Computed values

PBE+D3(BJ) gives a sheet of WSSe (two layers, parallel, Se over a hollow) (remark: doubtful) an electron affinity of 4.57 eV.

MACE-MPA-0 (machine-learned potential) gives tetragonal Zr₂SnSiO₈ in I4̄m2 a bulk modulus of 192 GPa.

r2SCAN predicts that a sheet of BiSbSe₃ (two layers, turned 180°, Se over Se) (remark: doubtful) has an electron affinity of 4.97 eV.

rSCAN predicts that orthorhombic YNiIr in Imma (1 + 1 superlattice) (remark: doubtful: it includes the strain energy of another functional's geometry) has an energy of formation of -0.68 eV/atom.

Measurements on Pd (Fm-3m) find a volume of 14.71 Å³/atom (diffraction). r2SCAN+rVV10 predicts that Pd in Fm-3m has a volume of 14.8 Å³/atom.

Experiment gives AlN (P63mc) a volume of 10.43 Å³/atom (diffraction). MACE-MPA-0 (machine-learned potential) predicts that wurtzite aluminum nitride has a volume of 10.7 Å³/atom.

PBEsol predicts that trigonal AgNiPdSn in P3m1 has a density of states within about 0.4 eV of the Fermi level of 0.477 states/eV per atom.

r2SCAN+rVV10 predicts that a sheet of Ge₂Sb₂S₅ (two layers, turned 180°, S over S) has an ionization energy of 5.48 eV.

r2SCAN predicts that WSiGe in Pmmn (2 + 2 superlattice) (remark: doubtful: it includes the strain energy of another functional's geometry) has an energy of formation of -0.07 eV/atom.

PBE gives monoclinic Mo₂W₂SeTe₇ in Pm (1 + 1 superlattice) (remark: doubtful: it includes the strain energy of another functional's geometry) an energy of formation of -0.22 eV/atom.

HSE06 gives a sheet of ZnAl2S4 (two layers, turned 180°, S over S) a calculated band gap of 0.00 eV.

r2SCAN+D3(BJ) predicts that trigonal TaNbSeSTe₂ in P3m1 (2 + 2 superlattice) (remark: doubtful: the average over energy may be far from the value at the Fermi level itself, and can even change the other way) has a density of states within about 0.4 eV of the Fermi level of 0.695 states/eV per atom.

r2SCAN gives hexagonal Ti₂MoWSe₈ in P6̄m2 (1 + 1 superlattice) a density of states within about 0.4 eV of the Fermi level of 0.284 states/eV per atom.

PBE gives trigonal NaBiTeSe in P3m1 (3 + 3 superlattice) a density of 4.955 g/cm³, a mean distance to the nearest neighbour of 2.893 Å, a lattice constant a of 5.196 Å, a lattice constant c of 18.86 Å, a mean distance from Te to its 4 nearest neighbours of 3.015 Å and a mean distance from Se to its 4 nearest neighbours of 2.976 Å.

PBE+D3 gives a sheet of Bi₂SeTe₂ (two layers, parallel, Te over Se) an electron affinity of 4.57 eV.

LDA predicts that a sheet of platinum diselenide (two layers, parallel, Se over Pt) has an electron affinity of 4.73 eV.

PBEsol gives tetragonal CsKAl₂F₈ in P4̄m2 (2 + 2 superlattice) an energy of formation of -3.22 eV/atom.

PBEsol predicts that orthorhombic PbHfN₂ in Ima2 (remark: doubtful) has an energy of formation of -0.71 eV/atom.

PET-OMat-S+D3(BJ) (machine-learned potential) gives a sheet of Cd₂AsI (two layers, parallel, I over a hollow) a binding energy of the two layers of 0.267 J/m².

PBE predicts that trigonal CdHgZnSe₃ in P3m1 has a volume of 28.2 Å³/atom.

In the lab, HfV2 (Fd-3m) shows a volume of 16.54 Å³/atom (diffraction). r2SCAN predicts that C15 HfV₂ has a volume of 16.1 Å³/atom.

PBEsol predicts that Y2Ir2MgAl in Pmma (2 + 2 superlattice) has an energy of formation of -0.64 eV/atom.

optB88-vdW gives La2Pt4AlGeSi2 in P21/m (2 + 2 superlattice) (remark: doubtful: it includes the strain energy of another functional's geometry) an energy of formation of -1.03 eV/atom.

PBEsol gives monoclinic SnGePAs in Cm an energy of formation of -0.01 eV/atom.